DSH predicts that YCuSe2 (R-3m) has a calculated direct band gap of 4.248 eV.
B3PW91 gives GaAl3P3As (R3m) a calculated direct band gap of 3.066 eV.
As measured, LiO (P63/mmc) has an optical gap of 3.0 eV (powder, 295 K, UV/Vis diffuse reflectance). DSH predicts that hexagonal LiO has a calculated direct band gap of 7.140 eV.
DFT (LDA) gives SrSnV2O8 (P-3m1) ((11-20) biaxial strain, ε = -3%) a calculated direct band gap of 3.321 eV.
PBEsol+D3(BJ) gives Sb2SSeTe (P2_1/m) (remark: doubtful: the gap is so narrow that the bands may be crossed or inverted) a calculated direct band gap of 0.277 eV.
WC predicts that Cs2SeN2 (R-3m) has a calculated direct band gap of 1.340 eV.
Experimentally, ZnGeN2 (Pna21) has a band gap of 3.3 eV (approximate value). mBJ gives chalcopyrite ZnGeN2 a calculated direct band gap of 2.680 eV.
When ScBa2TaO6 (Fm-3m) is measured, the band gap is 4.66 eV (powder, diffuse reflectance). DFT-HSE06 predicts that ScBa2TaO6 (Amm2) has a calculated direct band gap of 3.015 eV.
DFT-HSE06 gives BeCd4S5 (I-4) (at 2 GPa) a calculated direct band gap of 2.681 eV.
DFT-HSE06 gives KCdF2Br (P4/mmm) a calculated direct band gap of 4.721 eV and a harmonic mean of the directional hole effective masses of 0.685 m_0.
GW (G0W0 from r2SCAN) predicts that Ti2Pt2GeSi (R3m) has a calculated direct band gap of 1.807 eV.
DFT (LDA) predicts that CdAsSe3 (R-3) has a calculated direct band gap of 0.829 eV.
DFT-PBEsol predicts that Ag2Cu2TiTe4 (I-42m) has a calculated direct band gap of 1.054 eV.
DFT-HSE06 predicts that Ag2SrCdCl6 (R3) has a calculated direct band gap of 3.758 eV.
Experimentally, CdP2 (P43212) has a band gap of 2.02 eV (single crystal, 293 K). r2SCANh gives CdP2 (Pna21) a calculated direct band gap of 2.458 eV.
In experiments on Ga0.5In0.5P (alloy, F-43m) at ambient pressure, the band gap is 1.9 eV (298 K, direct, random alloy (disordered Ga/In)). DFT (LDA) gives InGaP2 (P3m1) (at 1 GPa) a calculated direct band gap of 0.682 eV.
HISS+SOC predicts that Bi3SbO2Te4 (Cm) has a calculated direct band gap of 0.485 eV.
Experiment gives MgSiO3 (enstatite, Pbca) at ambient pressure a band gap of 8.8 eV (300 K, normal-incidence specular reflectance). GW (G0W0 from r2SCAN) predicts that MgSiO3 (R32) (under 8 GPa) has a calculated direct band gap of 8.990 eV.
TPSSh gives CaV2O6 (C2/m) (ε_[001] = +0.5%, uniaxial) a calculated direct band gap of 3.927 eV.
revM11 gives BaY2O4 (Fd-3m) ((110) biaxial strain, ε = +1.5%) a calculated direct band gap of 10.25 eV.
SG4 predicts that Li2BeSiTe4 (I-4) (under 2 GPa) has a calculated direct band gap of 1.682 eV.
DFT-HSE06 predicts that CaAuF5 (P-1) has a calculated direct band gap of 4.619 eV.
Experiment gives unstrained MgTe (F-43m) a band gap of 3.5 eV (quoted in the Experimental column of Table 1). LC-ωPBE predicts that B3 MgTe (ε_[110] = +2.4%, uniaxial) has a calculated direct band gap of 7.758 eV.
DFT-HSE06 predicts that CaSn2Te3 (Immm) has a calculated direct band gap of 0.908 eV.
DFT-r2SCAN gives Cs3TlF4 (R3m) ((0001) biaxial strain, ε = -2%) a calculated direct band gap of 5.063 eV.
DD-r2SCANH gives K5PS (P4/mmm) a calculated direct band gap of 1.853 eV.
DFT-HSE06 predicts that K2NaAsBr2Cl4 (I4/mmm) has a calculated direct band gap of 3.875 eV.
DFT-PBEsol predicts that Al2BPAs2 (P3m1) has a calculated direct band gap of 0.299 eV.
DD-r2SCANH predicts that CsScS2 (P6_3/mmc) (under 6 GPa) has a calculated direct band gap of 4.072 eV.
DD-r2SCANH gives Zn3Ga2Se6 (R3) (-1% uniaxial strain along [0001]) a calculated direct band gap of 2.618 eV.
DD-r2SCANH+SOC predicts that Cs4RbCuO2S (P4/mmm) has a calculated direct band gap of 3.462 eV.
DSH gives Cs2MgH4 (I4/mmm) a calculated direct band gap of 5.565 eV.